## NaInS2 in R-3m
evGW0 from r²SCAN results
evGW0 direct band gap: 3.66 eV

## BaPb2V2O8 in R-3m
DFT (r2SCAN) results
V/N: 14.8 A^3/atom

## rock-salt CaTe in Fm-3m
r²SCAN+rVV10 results
shear modulus μ: 27.4 GPa
Young's modulus: 67.5 GPa

## monoclinic potassium bismuth bromide K3BiBr6 in P21/c, no. 14
r²SCAN+rVV10 results
density: 3.80 g cm⁻³
energy above the convex hull of competing phases: 17 meV per atom
crystal binding energy relative to isolated atoms: 2.96 eV per atom

## tetragonal rubidium sodium thallium selenide Rb2Na3TlSe4 in P42/nnm, no. 134, spin polarisation off
r²SCAN+rVV10 results
V/N: 30.2 A^3/atom

## CaTa2O6 in P42/mnm
DFT (PBE) results
V/N: 12.9 A^3/atom
experiment: CaTa2O6 (Pnma): volume = 12.41 Å³/atom (diffraction)

## Na2CdO2 in Iba2
hybrid DFT (HSE06) results
calculated electronic band gap: 2.29 eV

## Cs2Te3 in Cmc21, start: r²SCAN
GW (G₀W₀@r²SCAN) results
calculated electronic band gap: 1.44 eV

## rhombohedral CoFe2NiO12Sr4 in R3m, no. 160
DFT (r2SCAN) results
V/N: 11.1 A^3/atom

## tetragonal ordered Rb0.2Li0.8F in P4/nmm, no. 129
r²SCAN0 results
formation enthalpy: -3.14 eV per atom

## NaPt4Si4 in I422
DFT (r2SCAN) results
V/N: 17.7 A^3/atom

## orthorhombic magnesium manganese palladium oxide MgMn2PdO6 in Cmmm, no. 65
r²SCAN+U results
density: 5.49 g cm⁻³
total density of states (TDOS) at E_F: 0.037 per eV per atom

## cubic sodium magnesium arsenide NaMgAs in F-43m, no. 216
r²SCAN+rVV10 results
density: 2.99 g cm⁻³
energy above the convex hull of competing phases: 82 meV per atom
crystal binding energy relative to isolated atoms: 2.70 eV per atom

## La2Bi4O6Te3 in C2/m
r²SCAN+rVV10 results
formation enthalpy: -1.78 eV per atom

## monoclinic CaF2Hf3O6 in P2/c, no. 13
r²SCAN+rVV10 results
total magnetic moment per atom: 0.00 Bohr magnetons per atom

## monoclinic vanadium sulfide V3S4 in C2/m, no. 12, spin polarisation off
DFT (r2SCAN) results
density: 4.43 g cm⁻³
crystal binding energy relative to isolated atoms: 4.81 eV per atom
total density of states (TDOS) at E_F: 0.597 per eV per atom

## cubic francium sodium actinium chloride Fr2NaAcCl6 in Fm-3m, no. 225
hybrid DFT (HSE06) results
calculated electronic band gap: 6.13 eV

## FeVO3 in Pna21
r²SCAN+U results
total magnetic moment per atom: 0.00 Bohr magnetons per atom
experiment: FeVO3 (phase not stated): saturation moment per atom = 0.03 μB (4.2 K, at 11 kG, weak net moment, vibrating coil magnetometer)

## rhombohedral Cl2SV2 in R3m, no. 160
DFT (r2SCAN) results
V/N: 19.7 A^3/atom

## tetragonal intermetallic YMgRh4Bi2 in P4/mmm, no. 123
DFT (r2SCAN) results
formation enthalpy: -0.42 eV per atom

## orthorhombic BrFPd in Pmmn, no. 59
r²SCAN+rVV10 results
density: 5.57 g cm⁻³
energy above the convex hull of competing phases: 149 meV per atom
crystal binding energy relative to isolated atoms: 3.04 eV per atom

## Y2PtTl in Fm-3m
DFT (r2SCAN) results
total magnetic moment per atom: 0.00 Bohr magnetons per atom

## tetragonal intermetallic FePt2Cu in I4/mmm, no. 139
DFT (r2SCAN) results
V/N: 13.7 A^3/atom

## monoclinic barium aluminum titanium oxide BaAl2TiO6 in C2/m, no. 12
r²SCAN+rVV10 results
total magnetic moment per atom: 0.00 Bohr magnetons per atom

## Ba3Gd2WO9 in P-3m1
r²SCAN+U results
V/N: 16.0 A^3/atom

## TiCu4 in Pnma
DFT (r2SCAN) results
total magnetic moment per atom: 0.00 Bohr magnetons per atom

## monoclinic I10Pb7S2 in Pm, no. 6
DFT (PBE) results
total magnetic moment per atom: 0.00 Bohr magnetons per atom

## cubic intermetallic CaLaRu4 in F-43m, no. 216
DFT (PBE) results
density: 8.64 g cm⁻³
energy above the convex hull of competing phases: 103 meV per atom
crystal binding energy relative to isolated atoms: 5.49 eV per atom
total density of states (TDOS) at E_F: 1.58 per eV per atom

## Mg5TeO6(TeO3)2 in R3
hybrid DFT (HSE06) results
calculated electronic band gap: 4.82 eV

## Ba3BiO3I3 in P21/m
r²SCAN+rVV10 results
total magnetic moment per atom: 0.00 Bohr magnetons per atom

## orthorhombic cesium mercury fluoride CsHgF in Pnma, no. 62
DFT (r2SCAN) results
formation enthalpy: -1.78 eV per atom

## tetragonal titanium tantalum telluride Ti2TaTe2 in I4/mmm, no. 139
DFT (PBE) results
formation enthalpy: -0.53 eV per atom